Calculated properties

Ba2CdS3 (Pnma)
functional: r2SCAN+rVV10
cell volume per atom: 28 A^3/atom
expt.: volume 27.77 Å³/atom (diffraction)